Calculated properties

gold, -1% biaxial strain parallel to (001) | DFT (r2SCAN) | volume 17.5 Å³/atom; vs experiment: unstrained Au (Fm-3m): volume 16.96 Å³/atom (diffraction)